{"formula": "ordered Hf0.5Ti0.5O2", "sg": "R-3m, #166", "xc": "LAK", "volume [Å³/atom]": 10.2}
{"formula": "ordered Hf0.25Zr0.75S2", "sg": "P1, #1", "xc": "r²SCAN", "volume [Å³/atom]": 20.5}
{"formula": "Co1 Cu3", "sg": "Cmmm, #65", "case": "+1.5% biaxial strain in the (001) plane", "xc": "PBEsol", "volume [Å³/atom]": 11.3}
{"formula": "Mn1 Ni1 O2", "sg": "I41/amd, #141", "xc": "PBEsol", "volume [Å³/atom]": 9.5}
{"formula": "ordered Sc0.5Al0.5N", "sg": "P4/mmm, #123", "xc": "r²SCAN+D3(BJ)", "volume [Å³/atom]": 9.9}
{"formula": "distorted inverse spinel LiCuVO4", "case": "-1.5% biaxial strain in the (010) plane", "observed": "unstrained LiCuVO4 (Imma): volume 10.29 Å³/atom (diffraction)", "xc": "LDA", "remark": "doubtful: the cell isn't fully relaxed", "volume [Å³/atom]": 9.3}
{"formula": "SnSi2Ge3", "sg": "Imm2", "case": "-2% uniaxial strain along [010]", "xc": "GFN1-xTB (tight binding)", "volume [Å³/atom]": 24.2}
{"formula": "CrB-type SrSi", "case": "+2.4% biaxial strain in the (100) plane", "observed": "unstrained SrSi (Cmcm): volume 27.64 Å³/atom (diffraction)", "xc": "PBE", "volume [Å³/atom]": 28.6}
{"formula": "Nb1 Si2 V1", "sg": "Pmmm, #47", "xc": "r²SCAN", "volume [Å³/atom]": 14.3}
{"formula": "Nb2Mo2SSe7", "sg": "P3m1", "xc": "PBE+D3(BJ)", "volume [Å³/atom]": 20.1}
{"formula": "In1 Ni2 Sb1", "sg": "Pmn21, #31", "case": "+2% uniaxial strain along [100]", "xc": "PBE", "volume [Å³/atom]": 17.0}
{"formula": "Pb1 S1 Sn1 Te1", "sg": "Pmm2, #25", "case": "+1.5% biaxial strain in the (001) plane", "xc": "PBE", "volume [Å³/atom]": 32.5}